First-principles data

* Y2Ir2In [Immm]: LDA cell volume per atom 20 Å³/atom
* SrP [Immm]: vdW-DF3-opt2 cell volume per atom 29 Å³/atom [measured: SrP (P-62m): volume 28.14 Å³/atom (diffraction)]
* Ge3Ga3Sb3SeS2 [P31m]: HSE06+D3(BJ) (remark: without LO-TO splitting) ω_max(Γ) 313 cm⁻¹
* Ti2NbAl2 [Amm2]: r2SCAN+rVV10 theoretical band-gap energy 0.0 eV
* VNiSi [P63/mmc]: PET-OMat-S (machine-learned potential) VRH shear modulus G 82.36 GPa, modulus of elasticity (Hill average) 216.4 GPa, Poisson's ratio (Hill) 0.314, polycrystalline longitudinal sound velocity 6.927 km/s, polycrystalline transverse sound velocity 3.607 km/s, θD from elastic constants 524.3 K
* MgTlF3 [Pm-3m], at 8 GPa: PET-OMat-S (machine-learned potential) cell volume per atom 13 Å³/atom
* LaTi2Ga4 [I4/mmm]: PBEsol electronic DOS in a window of about ±0.2 eV centered on the Fermi energy 0.869 states/eV per atom, VRH shear modulus G 27.46 GPa, modulus of elasticity (Hill average) 75.16 GPa, elastic stiffness coefficient c11 174.2 GPa, elastic stiffness coefficient c12 75.48 GPa, elastic stiffness coefficient c13 53.89 GPa
* LaYO3 [P-6m2]: r2SCAN+D3(BJ) cell volume per atom 21 Å³/atom
* Y4Hf3ZrSb4 [C2/m]: r2SCAN average distance d_avg from Zr to the 8 nearest atoms 3.037 angstrom, average distance d_avg from Hf to the 8 nearest atoms 3.030 angstrom
* BaYPd2P2 [P-3m1]: PBEsol lowest zone-centre optic mode frequency (negative when imaginary) 74.08 cm⁻¹, phonon-limited basal-plane resistivity at room temperature 14.50 μΩ·cm, phonon-limited electrical resistivity ρc at room temperature 769.7 μΩ·cm, λ 0.262, electronic mean free path at room temperature 12.44 nm
* TaNbMoP3 [Cm]: r2SCAN electronic DOS in a window of about ±0.2 eV centered on the Fermi energy 0.372 states/eV per atom, orientationally averaged unscreened plasma frequency 3.518 eV, ρ0λ averaged over transport directions 18.78 10⁻¹⁶ Ω m²
* TaSiGe [P3212]: BEEF-vdW formation energy per atom -0.3 eV per atom
* HfPdAgAl [F-43m]: r2SCAN+SOC formation energy per atom -0.5 eV per atom
* Zn2Cu [P4/nmm], lattice parameters set to Ag2Cu values: r2SCAN electronic DOS in a window of about ±0.2 eV centered on the Fermi energy 0.289 states/eV per atom
* In2Ga2PAs3 [R3m], +3% (10-10) biaxial strain, out-of-plane dimension fixed: Hartree-Fock strain-induced change in total energy 26.06 meV/atom, direction-averaged in-plane stress σip (positive for tension) 4.933 GPa
* CrGe [P213], biaxial ε∥ = +0.5%, (001) plane: MACE-MPA-0 (machine-learned potential) (remark: without LO-TO splitting) ω_max(Γ) 251 cm⁻¹